Simulation summary

| Crystal | Space group | System | Method | Result | lab value |
|---|---|---|---|---|---|
| wolframite-type InVO4 | P2/c | -0.75% biaxial strain in the (100) plane | r²SCAN+SOC | volume per atom 10.9 Å³ per atom | unstrained InVO4 (Cmcm): volume = 13.53 Å³/atom (diffraction) |
| Nb3Au | P4/mmm | - | r2SCAN | resistivity–mean free path product in the basal plane 9.414 10⁻¹⁶ Ω m²; ρλ figure of merit for c-axis transport 7.977 10⁻¹⁶ Ω m² | - |